First-principles data

According to HSE06, ScPb₂TaO₆ [P4/mbm] has an energy relative to the ordered I4/m structure of 18.04 meV per atom.
According to HSE06, In₄BiTe₃ [I4/mmm] has a calculated bandgap of 0.00 eV.
According to r2SCAN, Ti₂Pt₃Rh₃ [R3̄m] has a density of 14.18 g/cm^3, a nearest-neighbor distance averaged over all atoms of 2.736 Å, an a of 5.474 Å, a unit cell dimension c of 13.40 Å and a ⟨d⟩ from the Pt site to its 12 NNs of 2.737 Å.
At the WC level, TaNbAsSb [Cm] (remark: doubtful: it includes the strain energy of another functional's geometry) shows a formation energy from the elements of -0.33 eV/atom.
At the HSE06+D3 level, C₁₈H₁₂P₄ [P1̄] (at 3 GPa) shows an a of 5.218 Å, a lattice parameter b of 7.119 Å, a unit cell dimension c of 9.991 Å, a density of 1.625 g/cm^3, a nearest-neighbor distance averaged over all atoms of 1.198 Å and a shortest bond length from C to its first coordination sphere of 1.077 Å.
At the BEEF-vdW level, Ta3W2Co [Cmmm] shows a N(E) within ~0.4 eV of E_F of 0.743 states/eV per atom, a spin polarization P close to the Fermi level of 11.20 % and a largest atomic spin magnetic moment of 1.006 μ_B.
At the r2SCAN level, In₃Sc₂N₅ [C2/m] (+3% uniaxial strain along [001]) shows an a of 10.74 Å, a lattice parameter b of 3.252 Å, a unit cell dimension c of 8.219 Å, a density of 6.734 g/cm^3, a nearest-neighbor distance averaged over all atoms of 2.290 Å and a shortest bond length from Sc to its first coordination sphere of 2.264 Å.
According to vdW-DF2, Ag₂ZnSi₂ [C2/m] (remark: doubtful: this method may have relaxed the cell to another structure than the given one) has an incompressibility of 42 GPa.
According to r2SCAN, Sb2CrO2S3 [I4/mmm] (spins alternating (101) planes) has a calculated bandgap of 0.00 eV.
In the lab, Fe3Sn (P63/mmc) shows a net moment of 1.7 μB/atom (at 2 K, by SQUID magnetometry, on a single crystal). According to PBEsol+SOC, Fe₃Sn [P6₃/mmc] (spins parallel) has a net spin moment of 1.64 μB/atom.
According to MVS, ZnIrF6 [P-31c] has a largest atomic spin magnetic moment of 0.757 μ_B.
According to PBEsol, Cs₂NbCl₄I₂ [I4/mmm] has a cell volume per atom of 33.7 Å³ per atom.
At the PBEsol level, Co₅Al₃ [P3m1] shows a net spin moment of 0.69 μB/atom.
According to PBEsol, RhCu₅ [Amm2] has a formation energy from the elements of 0.05 eV/atom.
At the PBEsol level, Sr₁₀N₄SeS₃ [P1] (-3% biaxial strain in the (010) plane, other dimensions held) shows a direction-averaged hole mass m_h (harmonic mean) of 1.750 m0, an E_strained − E_unstrained of 18.62 meV per atom and a ⟨σ_∥⟩ (tension positive) of -4.274 GPa.
According to MACE-MPA-0 (machine-learned potential), Na₂HfTaO₆ [P4/mmm] has a formation energy from the elements of -2.71 eV/atom.